Calculated properties

CuAl2B6 (C2/m) by GGA-PBEsol → volume 8.4 Å³ per atom
TiNbWN3 (P3m1) by revTPSS → volume 10.1 Å³ per atom
iridium oxide (P42/mnm), +1% strain applied along the [001] axis by PET-OMAD-S (machine-learned potential) → volume 10.6 Å³ per atom [experiment: unstrained IrO2 (P42/mnm): volume 10.68 Å³/atom (diffraction)]
trinickel silicide (Pm-3m) by GGA-PBEsol → volume 10.4 Å³ per atom
Co4HfZrSi4 (Cmmm) by PET-OMat-S (machine-learned potential) → volume 13.5 Å³ per atom
copper cobalt tin selenide (Fmm2), at 3 gigapascals by PET-OMat-S (machine-learned potential) → volume 22.3 Å³ per atom [experiment: Cu2CoSnSe4 (I-42m) at ambient pressure: volume 22.72 Å³/atom (diffraction)]
VTiCN (P4/mmm), +1% strain applied along the [001] axis by GFN1-xTB (tight binding) → volume 8.8 Å³ per atom
NbBiO5 (Cc) by SevenNet-l3i5 (machine-learned potential) → volume 13.5 Å³ per atom
FeSi-type ruthenium monosilicide, -1.5% strain applied along the [111] axis by vdW-DF-cx → volume 13.1 Å³ per atom
Ta3CN2 (Amm2), +1% biaxial strain in the (010) plane by GGA-PBE → volume 11.8 Å³ per atom
AuCl (I41/amd) by GGA-PBE → volume 27.9 Å³ per atom
2H-silver nickelate (P63/mmc) by GGA-PBEsol → volume 11.1 Å³ per atom [experiment: AgNiO2 (R-3m): volume 11.45 Å³/atom (diffraction)]
Ba2HfTe4 (I4/mmm), (001) biaxial strain, ε = +0.8% by GGA-PBEsol → volume 37.5 Å³ per atom
α-zirconium (P63/mmc) by MACE-MPA-0 (machine-learned potential) → volume 23.5 Å³ per atom [experiment: volume 23.28 Å³/atom (diffraction)]
B1 calcium telluride by GGA-PBE → volume 32.7 Å³ per atom [experiment: volume 31.93 Å³/atom (diffraction)]
Pb3HfZr2O9 (P3m1), (0001) biaxial strain, ε = -1.5% by LAK → volume 14.7 Å³ per atom
Hf3ZrS3Se5 (P3m1) by MACE-MPA-0+D3(BJ) (machine-learned potential) → volume 23.1 Å³ per atom
Hf2WTiO8 (Cmm2), -2.4% strain applied along the [001] axis by GGA-PBEsol → volume 11.5 Å³ per atom
BaTiTe3 (P63/mmc), (0001) biaxial strain, ε = -2% by r²SCAN → volume 31.7 Å³ per atom
ZrSi5N8 (I-4), (001) biaxial strain, ε = -1.5% by LDA → volume 10.2 Å³ per atom
Ni9Al3C (P4/mmm), (001) biaxial strain, ε = +1.2% by GGA-PBE → volume 11.2 Å³ per atom
Zn2Cr3CoO8 (C2/m) by PBE+U → volume 10.6 Å³ per atom
TaNbO5 (Pmn21) by GGA-PBE → volume 14.2 Å³ per atom
WSSe (P-3m1) by GFN1-xTB (tight binding) → volume 17.9 Å³ per atom